r2SCAN meta-GGA run on NaCl-type sodium bromide, at p = 6 GPa finished: calculated smallest direct gap = 5.621 eV; vs measured: NaBr (Fm-3m) at ambient pressure: band gap = 7.7 eV (single crystal)
DFT (PBEsol) run on MgZnTe2 (magnesium zinc telluride) (space group P63mc) finished: calculated smallest direct gap = 1.274 eV
GW (G₀W₀@PBEsol) run on antifluorite dipotassium selenide, in the K2S lattice finished: calculated smallest direct gap = 4.242 eV
PBE0@PBE run on Ga3P2N (space group I-4m2) finished: calculated smallest direct gap = 1.754 eV
HSEsol run on cubic gallium mononitride finished: calculated smallest direct gap = 2.995 eV; vs measured: band gap = 3.27 eV (sphalerite)
DFT (PBEsol) run on stishovite (silicon(IV) oxide) finished: calculated smallest direct gap = 5.372 eV; vs measured: optical gap = 8.75 eV (single crystal, 290 K, optical absorption threshold)
TPSS run on wurtzite aluminium antimonide (space group P63mc) finished: calculated smallest direct gap = 1.124 eV; vs measured: AlSb (phase not stated): smallest direct gap = 2.3 eV (298 K, at zone centre)
GW (G₀W₀@PBEsol) run on wurtzite beryllium telluride (space group P63mc) finished: calculated smallest direct gap = 3.780 eV; vs measured: BeTe (zinc blende, F-43m): smallest direct gap = 4.1 eV (300 K, optical reflection)
DFT (PBE) run on rocksalt sodium fluoride, -1% uniaxial strain parallel to [110] finished: calculated smallest direct gap = 6.095 eV; vs measured: unstrained NaF (NaCl structure, Fm-3m): band gap = 11.6 eV
HSE06 hybrid DFT run on lithium iodide (space group Fm-3m) finished: calculated smallest direct gap = 5.279 eV; vs measured: band gap = 6.0 eV
DFT (PBEsol) run on Al3PAs2 (space group I-4m2) finished: calculated smallest direct gap = 1.707 eV
rVV10 run on Ba2CuO2Cl (space group R-3m) finished: calculated smallest direct gap = 2.240 eV
HSE06@PBE run on nitratine (nitrate of soda) (space group R-3c), at p = 5 GPa finished: calculated smallest direct gap = 5.608 eV
DFT (PBEsol) run on c-boron nitride, -1% isotropic strain within the (110) plane finished: calculated smallest direct gap = 8.691 eV; vs measured: BN (hexagonal (h-BN), P63/mmc): smallest direct gap = 6.4 eV (film, 300 K, photocurrent spectroscopy)
DFT-LDA run on zincblende aluminium arsenide (space group F-43m) finished: calculated smallest direct gap = 1.767 eV; vs measured: smallest direct gap = 3.03 eV (zincblende, 300 K, excitonic gap, high impurity content, photoluminescence)
HSEsol run on cadmium monosulfide (space group P63/mmc) finished: calculated smallest direct gap = 1.662 eV; vs measured: CdS (P63mc): band gap = 2.41 eV